DFT results

- K2TaNbO6 (Fm-3m), neutral O vacancy (V_O), 30-atom cell: BLYP (remark: doubtful: the moment doesn't fit the electron count, so bands are partly filled on this k-mesh) net spin moment of the cell 0.601 μB, largest spin moment on one atom 0.253 μB
- Ca2ZnGe3H2 (Pm), Sr substituting for Ca (site 1 of 2), 1 in 8: GGA-PBEsol density of states within about 0.4 eV of the Fermi level 0.064 states/eV per atom
- A15 Ta3Sn: GGA-PBEsol lattice constant a 5.263 Å [measured: a = 5.278 Å (beta-W type, polycrystal, X-ray diffraction)]
- CsKBi2O6 (Fm-3m): PBE+D3(BJ) volume 17 Å³/atom
- Ti3Ge2Si4 (C222): GGA-PBE density 4.993 g/cm³, mean distance to the nearest neighbour 2.589 Å, lattice constant a 4.797 Å, lattice constant b 8.327 Å, lattice constant c 6.681 Å, mean distance from Ti to its 10 nearest neighbours 2.716 Å
- (100)-oriented ordered Ga0.5Al0.5N surface (Pmn21), 4.8 Å film: PET-OMat-S (machine-learned potential) surface energy 2.0 J/m2
- InGa5P5As (P3m1), neutral antisite As on the In sublattice (As_In), 48-atom cell, from the pure elements: PBE+D3(BJ) (remark: doubtful: it includes the strain energy of another functional's geometry) formation energy 1.7 eV
- Ru2GeSi (P21), (100) surface, 9.6 Å film: MACE-MPA-0 (machine-learned potential) surface energy 1.8 J/m2
- CdO (F-43m): r²SCAN (remark: doubtful: it includes the strain energy of another functional's geometry) formation energy -1.2 eV/atom [measured: CdO (cubic, Fm-3m): formation enthalpy = -258.4 kJ/mol (298 K)]
- yttrium hexaboride (Pm-3m), La-on-Y substitution (La_Y), 1 in 8: r²SCAN density of states within about 0.4 eV of the Fermi level 0.120 states/eV per atom
- LiCuInGaO4 (P3m1): revPBE+D3(BJ)+U hole mass (harmonic mean over directions) 3.211 m_e
- TiSiO4 (Cmmm), Ta substituting for Ti, 1 in 4: GGA-PBE substitution energy 0.8 eV
- zirconium disulfide, freestanding sheet: GGA-PBEsol ionization potential 6.4 eV
- V3CrO4Br4, freestanding sheet: PET-OMat-S (machine-learned potential) energy of mixing from VOBr and CrOBr as such sheets -1.849 meV/atom
- Mg2TiSn3O10 (Cm): GGA-PBE (remark: doubtful: it includes the strain energy of another functional's geometry) energy of mixing from MgTi2O5 and MgSn2O5 in the Cmcm structure 20.93 meV/atom
- ordered Mg0.5Zn0.5O (P-4m2): DFT-LDA volume 12 Å³/atom
- BiSb3Te6 (Cm): PBE+D4 calculated band gap 0.0 eV [measured: BiSb3Te6 (alloy, R-3m): band gap = 0.17 eV (FTIR absorption edge)]
- (100)-oriented tantalum diarsenide surface (C2/m), 8.1 Å film: RPBE (remark: doubtful: it includes the strain energy of another functional's geometry) surface energy 1.3 J/m2
- (110)-oriented MnAu2Al surface (Fm-3m), 4.5 Å film: GGA-PBE density of states within about 0.2 eV of the Fermi level 0.482 states/eV per atom, spin polarisation near the Fermi level -4.60 %, largest spin moment on one atom 4.200 μB
- zinc-blende TlBi: GGA-PBE volume 43 Å³/atom
- AgIn3 (P63/mmc), Ni substituting for Ag, 1 in 6: GGA-PBE density of states within about 0.4 eV of the Fermi level 0.431 states/eV per atom
- (100)-oriented WPtPd surface (Imm2), 5.5 Å film: rev-vdW-DF2 (remark: doubtful: it includes the strain energy of another functional's geometry) surface energy 2.5 J/m2
- Ga2AlP3 (P3m1), (11-20) surface, 3.9 Å film: PBE+D3 ionization potential 5.6 eV
- CsCu4As3 (P4/mmm), Si-on-As substitution (Si_As) (8-fold site), 1 in 12: GGA-PBE density of states within about 0.4 eV of the Fermi level 0.481 states/eV per atom
- Ta2NbC3 (C2/m): PET-OMAD-S (machine-learned potential) bulk modulus 298 GPa
- (11-20)-oriented Mg3STe2 surface (P3m1), 6.5 Å film: GGA-PBEsol mean distance to the nearest neighbour 2.568 Å, distance between the film's outermost nuclei 4.966 Å, shortest distance between two atoms 2.366 Å
- ordered Ta0.5Nb0.5Co2 (F-43m), neutral Ta vacancy (V_Ta), 24-atom cell: GGA-PBE (remark: doubtful) net spin moment of the cell 4.042 μB
- Ge6Si (C2/m), neutral Ge vacancy (V_Ge) (site 2 of 6), 42-atom cell, Si-rich: PET-OMat-S (machine-learned potential) formation energy 2.4 eV
- permingeatite (Cu3SbSe4), Ge-on-Sb substitution (Ge_Sb), 1 in 4: PET-MAD-S 1.6 (machine-learned potential) substitution energy -0.7 eV
- BiSbSe2Te (R3m), sheet, 1 layer: GGA-PBEsol ionization potential 5.6 eV
- (100)-oriented CrCS surface (Pmn21), 5.8 Å film: r²SCAN (remark: doubtful: the cells may differ in a second way, such as a distortion that only some of them made, so their differences needn't come from the stated change) magnetic moment 0.6 μB/atom
- Sc2O3 (P-3m1): r²SCAN volume 11 Å³/atom [measured: Sc2O3 (Ia-3): volume = 11.92 Å³/atom (diffraction)]